DFT results

Q: What does r2SCAN give for MnCu2Zn6(100) surface (C2/m, No. 12) (10.5 Å thick film) (remark: not the ground state)?
A: The mean NN distance is 2.579 Å, the z_max − z_min of the slab's atomic positions is 9.751 Å and the shortest interatomic distance d_min is 2.529 Å.

Task: estimate the TM result for a neutral Y vacancy (14-fold site) in Y4O (Pm-3m) (35-atom cell).
Answer: density of electronic states g(E) within roughly 0.4 eV on either side of the Fermi level 1.166 states/eV per atom

Task: estimate the HSE06 result for BaLaAu2Sn2(11-20) surface (P-3m1, No. 164) (9.6 Å thick film) (remark: doubtful: it includes the strain energy of another functional's geometry).
Answer: specific surface energy 0.80 J/m^2

Q: What does r²SCAN+rVV10 give for C substituting for N (site 2 of 3) in Hf3Zr4N7 (R3) (1 in 14)?
A: The density of electronic states g(E) within roughly 0.4 eV on either side of the Fermi level is 0.311 states/eV per atom.

Task: estimate the r²SCAN+D3(BJ)-ATM result for a neutral Lu vacancy in KLuW2O8 (C2/c) (48-atom cell).
Answer: net μ_spin per cell 3 Bohr magnetons and largest atomic spin magnetic moment 0.667 Bohr magnetons

Task: estimate the v2-sregTM result for Ti4Ta2C5(110) surface (C2/m, No. 12) (8.8 Å thick film).
Answer: vacuum work function 3.15 eV

Task: estimate the HSE06 result for the (001) surface of TiVSn (I4/mmm) (7.1 Å film) (remark: doubtful: it includes the strain energy of another functional's geometry).
Answer: specific surface energy 0.93 J/m^2

Q: What does PBEsol give for the (11-20) surface of V4AuSiC2 (P-6m2) (4.4 Å film)?
A: The specific surface energy is 2.75 J/m^2.

Task: estimate the TM result for Ti6PtTe2 (P-62m, No. 189).
Answer: density of electronic states g(E) within roughly 0.4 eV on either side of the Fermi level 0.830 states/eV per atom

Task: estimate the PBEsol result for a neutral Fe-on-Ga antisite in Fe6Ga2B (P31m) (27-atom cell).
Answer: density of electronic states g(E) within roughly 0.4 eV on either side of the Fermi level 0.806 states/eV per atom, spin polarization P close to the Fermi level -26.73 %, net μ_spin per cell 39.47 Bohr magnetons and largest atomic spin magnetic moment 2.350 Bohr magnetons

Task: estimate the PBEsol result for InMnI3 (C2/m, No. 12) (remark: not the ground state).
Answer: orientationally averaged effective hole mass (harmonic average) 0.544 m_e, G_VRH 5.11 GPa, E_VRH 13.23 GPa, largest atomic spin magnetic moment 4.324 Bohr magnetons, polycrystalline Poisson's ratio ν (Hill average) 0.296 and longitudinal sound speed in the polycrystalline material 1.907 km/s

Task: estimate the r2SCAN result for a neutral N vacancy (site 6 of 6) in Sc3In2AlN6 (Pm, No. 6) (48-atom supercell).
Answer: average outward relaxation of the first-neighbor shell around the defect 0.026 Å and largest atomic shift in the host crystal 0.353 Å

Task: estimate the HISS result for Ca2SiO4(001) surface (C2/c, No. 15) (5.9 Å thick film).
Answer: calculated direct gap E_g,dir 6.184 eV

Q: What does LDA+U give for Cr substituting for Bi (next to 3 Bi) in Bi3Te2S (P-3m1) (1 in 18) (remark: doubtful: the moment doesn't fit the electron count, so bands are partly filled on this k-mesh)?
A: The net μ_spin per cell is 3.298 Bohr magnetons and the largest atomic spin magnetic moment is 4.062 Bohr magnetons.

Task: estimate the PBEsol result for Fe2CoNi5 (Cmmm, No. 65).
Answer: volume 10.6 Å³ per atom

Q: What does DSH give for P substituting for O (site 2 of 3) in ScAu3O6 (P-1) (8.33% P)?
A: The calculated widest gap in the density of states around E_F is 2.177 eV, the calculated energy of the lowest unoccupied state relative to the highest occupied state is 2.177 eV, the net μ_spin per cell is 1 Bohr magnetons and the largest atomic spin magnetic moment is 0.522 Bohr magnetons.

Q: What does HSE06 give for Ca2PtSi (P21/m, No. 11)?
A: The formation enthalpy is -0.82 eV per atom.

Q: What does SevenNet-l3i5 (machine-learned potential) give for a neutral Al-on-Mo antisite in WMo2Al (Fm-3m, No. 225) (32-site supercell, all Δμ = 0 relative to the elemental phases)?
A: The formation energy is 0.07 eV.

Task: estimate the HSE06 result for a neutral Ge vacancy (site 2 of 3) in Sn3Ge3Si8 (R3m, No. 160) (42-atom supercell).
Answer: calculated energy of the lowest unoccupied state relative to the highest occupied state 0.000 eV

Q: What does PET-OMat-S (machine-learned potential) give for BaRh2Zn (R-3m)?
A: The formation enthalpy is -0.27 eV per atom.

Task: estimate the rev-vdW-DF2 result for an ultrathin sheet of BiSbSTe2 (Cm, No. 8) (1 monolayer).
Answer: formation enthalpy -0.15 eV per atom

Task: estimate the r²SCAN+rVV10 result for the (010) surface of BeZnTe2 (Pmc21) (21.4 Å film).
Answer: calculated direct gap E_g,dir 2.319 eV

Task: estimate the LDA result for an As-for-Ge substitution (site 2 of 3) in ordered Si0.5Ge0.5 (C2, No. 5) (1-in-15 replacement) (remark: doubtful: it includes the strain energy of another functional's geometry).
Answer: energy of substitution 0.57 eV

Task: estimate the HSEsol result for a neutral Ge vacancy (site 4 of 4) in Sn3Ge4Si5 (P1, No. 1) (24-atom supercell).
Answer: density of electronic states g(E) within roughly 0.4 eV on either side of the Fermi level 0.155 states/eV per atom

Q: What does PET-OMat-S+D3(BJ) (machine-learned potential) give for a neutral S-on-Se antisite in K2Li2SSe (P4mm) (24-atom cell, from the pure elements)?
A: The formation energy is -0.30 eV.

Q: What does r²SCAN+D3(BJ) give for an ultrathin sheet of TaSn3S2Se6 (P2/m, No. 10) (1 monolayer)?
A: The energy of cleavage is 0.31 J/m^2.

Q: What does HSE06 give for ordered In0.25Al0.75Sb(010) surface (Cm, No. 8) (6.6 Å thick film)?
A: The electron affinity χ is 4.62 eV.

Task: estimate the r²SCAN+D3(BJ) result for an ultrathin sheet of BiSb5Se6Te3 (Cm, No. 8) (2L).
Answer: energy of cleavage 0.32 J/m^2

Q: What does r²SCAN+SOC give for a substitutional Hf impurity (site 1 of 2) in Ti (C2/m, No. 12) (1-in-36 replacement) (remark: doubtful: it includes the strain energy of another functional's geometry)?
A: The energy of substitution is 0.15 eV.

Measurements on LaMn7O12 (monoclinic quadruple perovskite I2/m, C2/m) find an ordered moment of 3.86 μB (for Mn, 1.5 K, neutron powder diffraction).
Task: estimate the OFR2 result for cubic quadruple perovskite LaMn7O12.
Answer: density of electronic states g(E) within roughly 0.4 eV on either side of the Fermi level 0.221 states/eV per atom, spin polarization P close to the Fermi level 50.53 % and largest atomic spin magnetic moment 3.818 Bohr magnetons

Task: estimate the LDA result for YAgSe2(001) surface (P-421m, No. 113) (12.8 Å thick film).
Answer: electron affinity χ 4.06 eV

Q: What does HISS give for ScTi15In4C8P4 (P3m1)?
A: The density of electronic states g(E) within roughly 0.4 eV on either side of the Fermi level is 0.344 states/eV per atom.